We ran DFT (LDA) on the (11-20) face of nickeline (nickel monoarsenide) (5.5 Å thick film) and found that its DOS near EF (about ±0.4 eV) is 0.679 states/eV per atom. We ran rVV10 on a neutral vacant molybdenum site (site 1 of 2) in Mo3 Te8 W1 in Imm2 (24-atom cell, μi = μi(pure element)) and found that its energy of formation is 2.71 eV. We ran DFT-PBE on cubic sodium tetraselenoantimonate and found that its mean atomic volume is 27.1 Å^3/atom. Experimentally, it has a volume of 26.38 Å³/atom (diffraction). We ran PET-MAD-S 1.6+D3(BJ) (machine-learned potential) on F4 Pb1 Sr1 in R-3m and found that its mean atomic volume is 16.6 Å^3/atom. When a neutral vacant tungsten site in Nb1 S2 Se2 W1 in P3m1 (24-atom simulation cell) is calculated with DFT-PBE, the DOS near EF (about ±0.4 eV) is 0.649 states/eV per atom. When A15 V3Sn is calculated with DFT-r2SCAN (remark: doubtful), the DOS near EF (about ±0.4 eV) is 1.085 states/eV per atom. When a neutral vacant selenium site (site 2 of 4) in Ge5 Se6 Sn1 in Pm (24-atom simulation cell) is calculated with DFT-PBEsol, the computed E_gap (HOMO-LUMO) is 0.000 eV. We ran DFT-PBEsol on Br1 Cl1 K2(11-20) in R-3m (9.0 Å thick film) and found that its computed band-gap energy is 4.11 eV. When the (0 0 1) face of ZrS2 (zirconium(IV) sulfide) in P21/c (12.4 Å thick film) is calculated with DFT-PBE, the EA is 4.31 eV. We ran DFT-HSE06 on oxygen-site fluorine (site 2 of 4) in Hf1 O8 Ti3 in P2/m (12.5% F-doped) and found that its computed largest eigenvalue gap in the neighborhood of the Fermi level is 2.467 eV, its computed E_gap (HOMO-LUMO) is 0.000 eV, its net spin magnetization integrated over the cell is 1 Bohr magnetons and its maximum spin magnetic moment on a single atom is 0.647 Bohr magnetons. When a two-dimensional crystal of I1 In1 Te1 in P21/c (thickness 1 layer) is calculated with r²SCAN+D3(BJ), the mh* (harmonic average over directions) is 1.182 mₑ. We ran PBE0@PBE on selenium-site tellurium in Cd1 S1 Se1 Zn1 in R3m (1 of 7 replaced) and found that its computed largest eigenvalue gap in the neighborhood of the Fermi level is 2.907 eV and its computed E_gap (HOMO-LUMO) is 2.907 eV. In the lab, Cd0.5Zn0.5S0.5Se0.5 (wurtzite, P63mc) shows a band gap of 2.43 eV (film, 300 K, optical transmission).